First-principles data

| Formula | Symmetry | System | Theory | Theoretical band-gap energy [eV] | experiment |
|---|---|---|---|---|---|
| PdCd3 | - | (111)-oriented film, ~7 Å thick, outermost Cd replaced by Hg | GGA-PBEsol | 0.00 | - |
| ordered Mg1.5Zn0.5SO | No. 65 | - | HSE06@PBE | 3.67 | - |
| tetragonal germanium dioxide | - | (1 0 0)-oriented surface, 6.7 Å slab | WC | 2.12 | bulk GeO2 (rutile, P42/mnm): band gap = 4.68 eV |
| aluminum antimonide | - | (1 1 0)-oriented surface, 8.8 Å slab | LDA | 0.79 | bulk AlSb (cubic, F-43m): band gap = 1.62 eV (298 K) |
| Sb2SeTe2 | Pm | sheet, 2 layers | PBE+D3(BJ) | 0.37 | bulk Sb2SeTe2 (alloy, R-3m): band gap = 0.38 eV (4.2 K, infrared transmission) |
| TiSi | Cmmm | (010) surface, 6.3 Å film | r²SCAN | 0.00 | bulk TiSi (Pnma): band gap = 0 eV (metallic, no gap) |
| HfTiO4 | P-421m | - | HSE06 | 3.84 | HfTiO4 (orthorhombic, Pbcn): optical gap = 3.42 eV (film, annealed, indirect allowed transition, XPS Hf:Ti 0.38:0.62, optical absorption) |
| In6Al5GaP10As2 | P1 | - | LDA | 1.04 | - |
| InGa2As3 | No. 44 | (0 1 0)-oriented surface, 18.3 Å slab | HSE06@PBE | 1.23 | - |
| CrSe2 | - | sheet | LDA | 0.00 | - |
| disilicon dinitride oxide | - | (010)-oriented film, approximately 8 Å thick | HSE06@PBE | 4.51 | - |
| ordered Cd0.5Zn0.5O | No. 160 | (11-20)-oriented surface, 8.3 Å slab | GGA-PBEsol | 0.78 | - |
| ordered Mg0.75Zn0.25O | No. 12 | (0 1 0)-oriented surface, 7.5 Å slab | HSE06 | 2.81 | - |
| ordered AlTe0.5Se0.5 | No. 160 | - | HSE06@PBE | 1.42 | - |
| Ge2BiSb3Te8 | Pm | sheet, 1 layer | rev-vdW-DF2 | 0.36 | - |
| PbAs2O6 | P-31m | (11-20) surface, 5.0 Å film | HSE06 | 4.89 | - |
| AgCu2Cl3 | I-4m2 | (100) surface, 5.7 Å film | HSE06 | 2.71 | - |
| WZ gallium arsenide | - | - | HSE06@PBE | 0.75 | GaAs (sphalerite, F-43m): band gap = 1.43 eV (at Γ) |
| alpha-quartz beryllium fluoride | - | (0001)-oriented surface, 8.7 Å slab | LDA | 6.96 | - |
| indium phosphide | - | (1 1 0)-oriented surface, 16.9 Å slab | r²SCAN | 1.34 | bulk InP (cubic (-43m), F-43m): band gap = 1.35 eV |
| Hf4PtS8Se2 | No. 8 | freestanding sheet, layer count 1 | HSE06@PBE | 1.61 | - |
| ordered GaP0.5As0.25Sb0.25 | No. 8 | (0 1 0)-oriented surface, 4.0 Å slab | HSE06@PBE | 2.20 | - |
| ordered In0.5Al0.5N | No. 156 | (11-20)-oriented surface, 8.3 Å slab | HSE06@PBE | 1.88 | In0.5Al0.5N (alloy, wurtzite, P63mc): optical gap = 2.56 eV (film, sputtered on sapphire, degenerate n-type 10^20-10^21 cm-3, Burstein-Moss shifted) |
| CaCdCl4 | C2/m | sheet, 2 layers | HSE06@PBE | 5.31 | - |